Calculations on Mg2GdLi in I4/mmm with TASK yield a magnetic moment per atom of 0.00 Bohr magnetons per atom.
Calculations on BaCa$_2$Sn$_4$ in Immm with HSE yield a volume of 32.9 Å³ per atom.
With r²SCAN+D3(BJ), we obtain for In$_3$B$_3$As$_4$Sb$_2$ in P3m1 (remark: doubtful: it includes the strain energy of another functional's geometry) a formation energy of 0.25 eV atom⁻¹.
Calculations on Sr$_4$CuAg$_3$Zn$_2$ in Cm (-1% biaxial strain in the (001) plane) with SG4 (remark: doubtful) yield a N(E) within ~0.2 eV of E$_F$ of 0.508 states/eV per atom.
With HISS, we obtain for Cu$_3$CS$_4$ in I$\bar{4}$2m (+0.5% uniaxial strain along [001]) (remark: doubtful: the average over energy may be far from the value at the Fermi level itself, and can even change the other way) a N(E) within ~0.2 eV of E$_F$ of 0.543 states/eV per atom.
With HSE, we obtain for Ti$_6$NO in R$\bar{3}$ a volume of 13.5 Å³ per atom.
With HSE, we obtain for Ca$_2$IrNi$_3$P$_4$ in P$\bar{4}$m2 (at 4 GPa) (remark: doubtful: the cell isn't fully relaxed) a calculated band gap of 0.00 eV.
With HSE, we obtain for sodium hexafluoroaluminate in I4/mmm a volume of 14.5 Å³ per atom. When Na3AlF6 (P21/c) is measured, the volume is 11.72 Å³/atom (diffraction).
With GLLB-SC, we obtain for chalcopyrite silver aluminum selenide (+1% uniaxial strain along [001], other dimensions held) a calculated E$_g$ (direct) of 2.552 eV. In the lab, unstrained AgAlSe2 (chalcopyrite, I-42d) shows a band gap of 2.55 eV.
Calculations on Zr$_2$NbMo$_3$ in R$\bar{3}$m with mBEEF yield a calculated band gap of 0.00 eV.
Calculations on α-tantalum (+2.25% shear strain between [001] and [110]) with r²SCAN yield a N(E) within ~0.2 eV of E$_F$ of 1.289 states/eV per atom, an average band velocity magnitude at E$_F$ of 6.079 10⁵ m/s, an energy difference ΔE with respect to the unstrained lattice of 1.869 meV atom⁻¹ and a tangential stress of 1.518 GPa.
With HSE06+D3, we obtain for beta-krypton difluoride (at 3 GPa) a volume of 17.9 Å³ per atom.
With GGA-PBEsol, we obtain for ReMoPAs$_3$ in Cm a volume of 15.8 Å³ per atom.
Calculations on BaSr$_2$Bi$_2$O$_6$ in I4/mmm with HSE yield a calculated E$_g$ (direct) of 1.970 eV and a direction-averaged hole mass m$_h$ (harmonic mean) of 0.268 m_0.
With PET-OMAD-S (machine-learned potential), we obtain for Ti$_5$NbC$_3$ in P31m a volume of 13.1 Å³ per atom.
With DFT-LDA, we obtain for xenon in Im$\bar{3}$m (+3.6% shear strain between [001] and [110]) (remark: doubtful) a direction-averaged hole mass m$_h$ (harmonic mean) of 1.010 m_0.